{"formula": "K₂PdBr₄ (potassium palladium bromide)", "sg": "P4/mmm", "expt.": "formation enthalpy = -938.1 kJ/mol (298.15 K, National Bureau of Standards selected thermochemical value)", "xc": "PET-MAD-S 1.6 (machine-learned potential)", "enthalpy of formation [eV/atom]": -1.46}
{"formula": "Sr₃PdCrO₆ (strontium palladium chromium oxide)", "sg": "C2/c", "xc": "PBE+U", "enthalpy of formation [eV/atom]": -2.40}
{"formula": "BaTiO₃ (barium titanium oxide)", "sg": "P6₃/mmc", "expt.": "BaTiO3 (P4mm): formation enthalpy = -1659.8 kJ/mol (298 K)", "xc": "SevenNet-0 (machine-learned potential)", "enthalpy of formation [eV/atom]": -3.00}
{"formula": "W₃TeO₁₂", "sg": "Pmmm", "xc": "PBEsol", "remark": "doubtful: it includes the strain energy of another functional's geometry", "enthalpy of formation [eV/atom]": -1.82}
{"formula": "Co₂AgF₆ (cobalt silver fluoride)", "sg": "P4₂/mnm", "xc": "PBE+U", "enthalpy of formation [eV/atom]": -2.04}
{"formula": "FeMnO₂ (iron manganese oxide)", "sg": "C2/m", "xc": "revPBE", "enthalpy of formation [eV/atom]": -1.22}
{"formula": "PtCu₂ intermetallic", "sg": "P-3m1", "xc": "PBE", "enthalpy of formation [eV/atom]": -0.10}
{"formula": "InCuO (indium copper oxide)", "sg": "C2/c", "xc": "SCAN", "remark": "doubtful: it includes the strain energy of another functional's geometry", "enthalpy of formation [eV/atom]": -0.55}
{"formula": "Nd₃Fe₆Bi₂Sb₃ (neodymium iron bismuth antimonide)", "sg": "Pmmn", "xc": "PBE", "enthalpy of formation [eV/atom]": -0.22}
{"formula": "In₄Se₃S", "sg": "P3m1", "xc": "PBEsol", "remark": "doubtful: it includes the strain energy of another functional's geometry", "enthalpy of formation [eV/atom]": -0.49}
{"formula": "CuGaF2Cl2", "sg": "P4mm", "xc": "LDA", "enthalpy of formation [eV/atom]": -1.51}
{"formula": "Sr₅W₅Si₆ (strontium tungsten silicide)", "sg": "Cm", "xc": "r2SCAN", "remark": "doubtful: it includes the strain energy of another functional's geometry", "enthalpy of formation [eV/atom]": 0.23}